[revPBE+D3] C40 TaSi2 (P6422): cell volume per atom = 13.9 Å³/atom [lab value: volume 14.47 Å³/atom (diffraction)]